DFT results

r2SCAN+rVV10 and r2SCAN run on Cs2SiS3 (C2/m) finished: electron Fröhlich parameter α_e = 5.96, average ħω_LO = 20 meV
r²SCAN run on triclinic BaCuP2O7 (P-1, triclinic) finished: mean atomic volume = 13 Å³/atom; vs expt.: volume 12.84 Å³/atom (diffraction)
r²SCAN run on In5P3S3 (Pmm2) finished: n (E ∥ a) = 2.720, refractive index n_b (E ∥ b) = 2.664, refractive index n_c (E ∥ c) = 2.678
r²SCAN run on monoclinic Ag2MgPdF6 (C2/m, monoclinic) (remark: has imaginary modes) finished: wavenumber of the most imaginary phonon mode = -33 1/cm, maximum phonon frequency = 595 1/cm, ω_LO,max at Γ = 595 1/cm
r²SCAN run on monoclinic RhSbP (P21/c, monoclinic) finished: calculated smallest direct gap including spin–orbit coupling (SOC) = 0.53 eV
r²SCAN run on Hf2Ni (I4/mcm) finished: Tc with μ* = 0.10 = 0.15 K, Tc with μ* = 0.16 = 0.00 K
PBEsol+SOC run on tetragonal Ir2ZnB2 (I4/mmm, tetragonal) finished: maximum phonon energy = 92 meV
r2SCAN+rVV10 run on Cs2Sn2O3 (Pnma) finished: square root of the per-axis mean-square displacement (MSD) of Cs at 0 K = 0.048 Å, square root of the per-axis mean-square displacement (MSD) of Sn at 0 K = 0.041 Å, square root of the per-axis mean-square displacement (MSD) of O at 0 K = 0.067 Å
r2SCAN+SOC run on Sr6Te3SeS2 (C2/m) finished: intrinsic carrier density at 900 K = 7.2e+14 cm⁻³
r2SCAN+SOC run on YCu4In (F-43m) (remark: The undoped crystal's own electrons and holes change the coefficient by 10 μV/K or more up to 10²⁰ per cm³ at 300 K, up to 10²¹ at 600 K and up to 10²¹ at 900 K, and the second set's often at heavier doping and lower temperature too. Those values hang on the overlap, and on giving electrons and holes the same relaxation time. r2SCAN can close a real gap. HSE06 gives these bands no gap) finished: intrinsic Seebeck coefficient at 300 K with DOS scattering = -94 uV/K, intrinsic Seebeck coefficient at 600 K with DOS scattering = -73 uV/K, intrinsic Seebeck coefficient at 900 K with DOS scattering = -53 uV/K
r2SCAN+U run on monoclinic ZnFeSi2O6 (C2/c, monoclinic) finished: Si a-axis RMS displacement at 298 K = 0.067 Å, rms displacement of Si along the b axis at 298 K = 0.073 Å, rms vibrational amplitude of silicon in the c direction at 298 K = 0.063 Å, O a-axis RMS displacement at 298 K = 0.086 Å, rms displacement of O along the b axis at 298 K = 0.096 Å, rms vibrational amplitude of oxygen in the c direction at 298 K = 0.082 Å
r²SCAN run on rhombohedral Mn3Fe3Si2 (R3m, rhombohedral) finished: rms vibrational amplitude of manganese in the c direction at 298 K = 0.076 Å, root mean square atomic displacement (Mn, ⊥ c, 298 K) = 0.079 Å, rms vibrational amplitude of iron in the c direction at 298 K = 0.078 Å, root mean square atomic displacement (Fe, ⊥ c, 298 K) = 0.078 Å, rms vibrational amplitude of silicon in the c direction at 298 K = 0.086 Å, root mean square atomic displacement (Si, ⊥ c, 298 K) = 0.085 Å